compound	space group	system	method	remark	result	measured
Cu2Ga2S5	P-3m1	-	v2-sregTM	-	electronic density of states near the Fermi level (within about 0.2 eV) 0.480 states/eV per atom	-
Sb₃AlN₃P	P3m1	lattice fixed to that of In₃AlN₃P	r²SCAN+rVV10	-	calculated band gap 0.0 eV	-
Al₄BNPAs₃	Cm	-	PET-MAD-S 1.6 (machine-learned potential)	-	average volume per atom 18 A^3/atom	-
AlY₄Mg₃	P4/mmm	-	PBEsol	-	minimum optical phonon frequency ω_min at the Γ point (imaginary modes negative) 70.02 cm-1; phonon-limited basal-plane resistivity at 300 K 79.45 uOhm cm; e-ph resistivity at 300 K (I ∥ c) 96.02 uOhm cm; electron-phonon mass enhancement parameter λ 0.429; electronic MFP λ_e (T = 300 K) 2.855 nm	-
Al₃WHf₂	R3̄m	+3% [0001] uniaxial strain	HISS	-	average volume per atom 18 A^3/atom	-
Hf2TiV3In2C2	Fmmm	-	r2SCAN	-	E_form -0.4 eV/atom	-
Ni₄CaO₈	R3̄m	biaxial ε_∥ = +1.5%, (0001) plane	r2SCAN	-	net magnetization 0.2 μ_B/atom	-
AuMgBa₂	P3m1	-	PBEsol	-	E_form -0.3 eV/atom	-
ordered In₀.₇₅Ga₀.₂₅Te₀.₅Se₀.₂₅S₀.₂₅	Cm	-	rVV10	-	Voigt–Reuss–Hill shear modulus 11.30 GPa; Young's modulus E in the Hill approximation 29.25 GPa; largest normal-mode wavenumber at the simulation cell's Brillouin-zone center 260.1 cm-1; E_mix (ref. In₃GaTe₂Se₂ and In₃GaTe₂S₂, both Cm) -1.104 meV per atom; polycrystalline Poisson's ratio ν (Hill average) 0.294	-
AlGa₂P₂Sb	Cm	-	r²SCAN+D3(BJ)	-	calculated lowest direct band-gap energy E_dir 1.190 eV	-
tetragonal KN3	I4/mcm	-	vdW-DF-cx	-	average volume per atom 17 A^3/atom	volume 16.62 Å³/atom (diffraction)
RuPd2NiGe2	P-4m2	+1% uniaxial strain along [001]	SOGGA	-	electronic density of states near the Fermi level (within about 0.2 eV) 0.785 states/eV per atom; elastic strain energy 0.754 meV per atom; applied uniaxial stress (σ > 0 for tension) 1.711 GPa	-
sulfur mononitride	P2₁/c	-	HSE06+D3	doubtful: a label or description may not fit the structure that was computed	calculated band gap 3.6 eV	-
Heusler Co2MnGa	Fm-3m	-	r²SCAN+rVV10	-	average volume per atom 11 A^3/atom	-
CsIBr6	R-3m	-	r2SCAN	-	average volume per atom 38 A^3/atom	-
Ni₂LaMgSi₂	P3̄m1	-	HSE06	-	electronic density of states near the Fermi level (within about 0.2 eV) 0.472 states/eV per atom	-
ordered Mg₀.₂₅Hg₀.₂₅Zn₀.₅S	R3m	-	PBEsol	-	minimum optical phonon frequency ω_min at the Γ point (imaginary modes negative) 30.75 cm-1	-
Cs3RbAu2As2	Pm	-	PBEsol	-	hole conductivity effective mass (directional harmonic mean) 1.031 m_e; Voigt–Reuss–Hill shear modulus 6.71 GPa; Young's modulus E in the Hill approximation 17.91 GPa; polycrystalline Poisson's ratio ν (Hill average) 0.334; polycrystalline longitudinal sound velocity 2.082 km/s	-
ordered Sr₀.₅Ca₀.₅NiAgSi₂	C222	-	MACE-MPA-0 (machine-learned potential)	-	bulk elastic modulus 85 GPa	-
GaInCuAuTe₂Se₂	P1	-	PET-OMat-S (machine-learned potential)	-	E_form -0.3 eV/atom	-
ordered Cd₀.₃₇₅Zn₀.₆₂₅O	P3m1	-	r²SCAN+rVV10	-	average volume per atom 13 A^3/atom	-
Ga₃Cu₂	P3̄m1	-	optB88-vdW	without LO-TO splitting	top zone-centre optical mode 217 cm-1	-
manganese distannide	Pnnm	-	HSE06	not the ground state; doubtful: it relaxed to a cell whose proportions differ from the given one's by over 8%	average volume per atom 24 A^3/atom	MnSn2 (I4/mcm): volume 20.13 Å³/atom (diffraction)
PbSn₇Ir₄	P4̄3m	-	HSE06	-	Voigt–Reuss–Hill shear modulus 40.27 GPa; Young's modulus E in the Hill approximation 109.4 GPa; largest normal-mode wavenumber at the simulation cell's Brillouin-zone center 180.8 cm-1; E_mix (ref. IrSn₂ and IrPb₂, both Fm3̄m) 6.633 meV per atom; polycrystalline Poisson's ratio ν (Hill average) 0.358; polycrystalline longitudinal sound velocity 3.975 km/s	-
ordered Hf₀.₅Zr₀.₅C	Pmmn	-	PET-OMAD-S (machine-learned potential)	-	average volume per atom 12 A^3/atom	-
ZrSc₂SrO₆	P3̄m1	-	PBEsol	without LO-TO splitting	top zone-centre optical mode 795 cm-1	-
zinc metasilicate	P1̄	-	PBEsol	-	Voigt–Reuss–Hill shear modulus 28.14 GPa; Young's modulus E in the Hill approximation 74.48 GPa; polycrystalline Poisson's ratio ν (Hill average) 0.323; polycrystalline longitudinal sound velocity 5.350 km/s; transverse wave speed c_T in a polycrystalline solid 2.734 km/s	-
Al₂Ga₅As₄Sb₃	R3m	-	LDA	doubtful: it includes the strain energy of another functional's geometry	E_form -0.2 eV/atom	-
ordered Ge₀.₂₅Si₀.₇₅	P4̄m2	under 1.5 GPa	PBEsol	without LO-TO splitting	top zone-centre optical mode 496 cm-1	Ge0.25Si0.75 (diamond-type random alloy, Fd-3m): highest zone-centre phonon 502 cm⁻¹ (film, 300 K, Raman scattering)
HfSc₂MgO₆	R3	-	MACE-MPA-0 (machine-learned potential)	-	bulk elastic modulus 154 GPa	-
CrRbF₆	R3̄	-	MACE-MPA-0 (machine-learned potential)	doubtful	minimum optical phonon frequency ω_min at the Γ point (imaginary modes negative) 24.81 cm-1	-
NbCuF₆	Fm3̄m	-	HSE06	-	lattice constant a 8.269 angstrom; ρ 3.178 g/cm3; average nearest-neighbor distance ⟨d_NN⟩ 1.941 angstrom	-